tetragonal Ag4Mg2La in #139 / HSE12s / average volume per atom 21 Å³/atom
orthorhombic Zn2Mg3Cu in #38 / GGA-PBEsol / average volume per atom 18 Å³/atom
tetragonal NbTa5Si4 in #83 / r²SCAN / average volume per atom 16 Å³/atom
CsH2I in Pmmn, +2.4% biaxial strain in the (001) plane / MS2 / average volume per atom 33 Å³/atom
monoclinic AlGa3N3As in #8 / MACE-MPA-0 (machine-learned potential) / average volume per atom 14 Å³/atom
hexagonal perovskite Nb4Ba5O15 / GGA-PBEsol / average volume per atom 14 Å³/atom; vs measured: volume = 14.28 Å³/atom (298 K, diffraction)
tetragonal AlIn2P2As in #119, under biaxial strain of -0.8% in the (001) plane / GFN1-xTB (tight binding) / average volume per atom 25 Å³/atom
tetragonal germanium disulphide in #122, under biaxial strain of +3% in the (001) plane / GGA-PBEsol / average volume per atom 24 Å³/atom; vs measured: unstrained GeS2 (I-42d): volume = 22.88 Å³/atom (diffraction)
tetragonal Cd2Au2La in #139 / HSE / average volume per atom 24 Å³/atom
orthorhombic LiNaK2SSe in #25, under biaxial strain of -1% in the (100) plane / GGA-PBEsol / average volume per atom 24 Å³/atom
B2 cadmium monoxide / PET-OMAD-S (machine-learned potential) / average volume per atom 12 Å³/atom; vs measured: CdO (Fm-3m): volume = 12.95 Å³/atom (diffraction)
Cd3AlGa2Sb3Te3 in Cm / HSE / average volume per atom 32 Å³/atom
LaNi2Mg in R-3m / r²SCAN / average volume per atom 20 Å³/atom
TaW in P4/nmm / EAM (force field) / average volume per atom 17 Å³/atom
rhombohedral Sc4S in #166, at 2 GPa / LDA / average volume per atom 20 Å³/atom
triclinic divanadium pentoxide in #2, under uniaxial strain of -1% in the [100] direction / HSE06+D3(BJ) / average volume per atom 13 Å³/atom; vs measured: unstrained V2O5 (Pmmn): volume = 12.91 Å³/atom (diffraction)
rhombohedral NiInF6 in #148, under uniaxial strain of -1.5% in the [0001] direction / GGA-PBEsol (remark: doubtful) / average volume per atom 13 Å³/atom
monoclinic Ga3CuIn2O6 in #12, under biaxial strain of +1.5% in the (001) plane / r²SCAN / average volume per atom 12 Å³/atom
rhombohedral AlInPSb in #160 / r2SCAN0 / average volume per atom 27 Å³/atom
B19 VPt in Pmma / PET-OMAD-S (machine-learned potential) / average volume per atom 14 Å³/atom; vs measured: VPt (P4/mmm): volume = 14.08 Å³/atom (diffraction)
KYIn2I5Cl in P1 / HSE / average volume per atom 46 Å³/atom
tetragonal Pt2TaMg in #123 / LDA / average volume per atom 15 Å³/atom
TaTiSi2As2 in P4mm / WC / average volume per atom 16 Å³/atom
tetrataenite (FeNi), under uniaxial strain of +1.5% in the [100] direction / TPSS / average volume per atom 11 Å³/atom; vs measured: unstrained FeNi (P4/mmm): volume = 11.49 Å³/atom (diffraction)